BaTiPb<sub>2</sub>O<sub>6</sub> (P4mm) by BLYP => cell volume per atom 16 Å³/atom
WZ indium(III) phosphide by HSE06 => calculated VBM–CBM gap 1.5 eV [expt.: InP (P63mc): band gap 1.42 eV (nanostructure, 300 K, photoluminescence)]